With r2SCAN, we obtain for face-centered cubic Sn a volume per atom of 27 Å^3/atom. In the lab, Sn (I41/amd) shows a volume of 27.06 Å³/atom (298 K, diffraction).

With PBE, we obtain for Bi2SbS3 in P-3m1, #164 (at 1 GPa) a volume per atom of 25 Å^3/atom.

With r²SCAN+SOC, we obtain for Ag2TiZn in Fm-3m, #225 a volume per atom of 16 Å^3/atom.

Calculations on Hf3TaSe7Te in P3m1 (+3% uniaxial strain along [0001]) with rVV10 yield a volume per atom of 26 Å^3/atom.